PBEsol predicts that NaMgSb (P4/nmm) has a hole eff. mass (directional harmonic avg.) of 0.390 mₑ.
PBE predicts that Al3Ga3P2As2Sb2 (Pm) (1 + 1 superlattice) has an electron band mass of 0.16 mₑ.
In experiments on Cs2PtC2 (P-3m1), the volume is 28.71 Å³/atom (diffraction). PET-OMAD-S (machine-learned potential) gives Cs2PtC2 (P-3m1) a volume of 28 Å^3/atom.
HSE06@PBE predicts that a freestanding sheet of Sb₂SeTe₂ (two layers, turned 180°, Te over Se) (remark: doubtful) has an E_vac − E_VBM of 5.4 eV.
PBE predicts that trigonal MoS₂Se₂Ti₂W (P3m1, #156) (1 + 1 superlattice) has a volume of 16 Å^3/atom.
PBEsol predicts that rhombohedral MgO₆SiSnZn (R3, #146) (2 + 2 superlattice) has a ΔH_f of -2.2 eV per atom.
SevenNet-0 (machine-learned potential) predicts that rhombohedral BiLi₂NbO₆ (R3̄, #148) (1 + 1 superlattice) has a ΔH_f of -1.8 eV per atom.
PBE predicts that tetragonal CHf₂N (P4/nmm, #129) (4 + 4 superlattice) (remark: doubtful: the k-mesh, or the interpolation on it, may be too coarse) has a density of electronic states g(E) within roughly 0.4 eV on either side of the Fermi level of 0.195 states/eV per atom.
PBE gives orthorhombic CNNbTa (Pmma, #51) (1 + 1 superlattice) a ΔH_f of -0.8 eV per atom.
PBE gives cubic perovskite MgRbF3 (Pm-3m) a volumetric mass density of 3.953 g cm⁻³, an average nearest-neighbor distance ⟨d_NN⟩ of 2.232 Å, an a of 4.122 Å and a Rb–neighbour distance averaged over the 12 closest atoms of 2.915 Å.
PBEsol gives orthorhombic Si₂TaZr (Pmn2₁, #31) a calculated bandgap of 0.0 eV.
PBEsol predicts that SnPbSeTe (P21/m) (2 + 2 superlattice) has a volume of 30 Å^3/atom.
BLYP gives tetragonal AgCuIn₅Sn (P4mm, #99) (1 + 1 superlattice) a density of electronic states g(E) within roughly 0.4 eV on either side of the Fermi level of 0.474 states/eV per atom.
PBE+D3(BJ) gives a sheet of InAlO3 (two layers, turned 180°, O over a deeper O) (remark: doubtful) a work function of 7.9 eV.
PBEsol predicts that tetragonal As₄CdMgSi₂ (I4̄, #82) has a volume of 24 Å^3/atom.
r2SCAN gives cubic perovskite GaLaO₃ an electron band mass of 0.58 mₑ.
PET-OMAD-S (machine-learned potential) gives orthorhombic AsGaInP (Pmm2, #25) (1 + 1 superlattice) a volume of 24 Å^3/atom.
Experiment gives C2Cs2Pd (P-3m1) a volume of 29.02 Å³/atom (diffraction). PET-MAD-S 1.6 (machine-learned potential) predicts that trigonal C₂Cs₂Pd (P3̄m1, #164) has a volume of 29 Å^3/atom.
r2SCAN gives tetragonal O₆Sr₂TiZr (P4/mmm, #123) (1 + 1 superlattice) a volume of 13 Å^3/atom.
PBE0@PBE predicts that a freestanding sheet of O₂W has a calculated bandgap of 2.9 eV.
PBE+D3 gives rhombohedral AlAs₂Ga (R3m, #160) a volume of 23 Å^3/atom.
GLLB-SC predicts that tetragonal AlAsGaP (P4̄m2, #115) (2 + 2 superlattice) (remark: doubtful) has an electron band mass of 0.19 mₑ.
HSE06 predicts that a freestanding sheet of In₂SSe (two layers, turned 180°, Se over In) has a calculated minimum direct band gap of 2.080 eV.
PBEsol gives tetragonal CNNbZr (P4mm, #99) (4 + 4 superlattice) a ΔH_f of -1.2 eV per atom.
LDA predicts that ScGaO3 (P63/mmc) has an electron band mass of 0.39 mₑ.
r2SCAN+rVV10 gives a freestanding sheet of BrHf₂IN₂ (two layers, turned 180°, I over Hf) (remark: doubtful) a conduction band minimum below the vacuum level of 4.8 eV.
LDA predicts that tetragonal LaNaO₆Ti₂ (P4/mmm, #123) (remark: doubtful) has a hole eff. mass (directional harmonic avg.) of 1.182 mₑ.
PBEsol gives ScNbRuFe (P4mm) (remark: doubtful) a largest single-site spin moment (m_max) of 0.186 μ_B.
r2SCAN+D3(BJ) predicts that tetragonal Al₂AsBi (P4̄m2, #115) has a hole eff. mass (directional harmonic avg.) of 0.136 mₑ.
PBE predicts that orthorhombic Si₂TiZr (Pmn2₁, #31) has a volume of 16 Å^3/atom.
As measured, Cl6Rb2Sn (Fm-3m) has a volume of 28.94 Å³/atom (diffraction). PBE gives vacancy-ordered double perovskite Cl₆Rb₂Sn a volume of 32 Å^3/atom.
MS2 predicts that tetragonal Ag₂Na₂SeTe (P4/nmm, #129) (2 + 2 superlattice) (remark: doubtful: it includes the strain energy of another functional's geometry) has a ΔH_f of -0.6 eV per atom.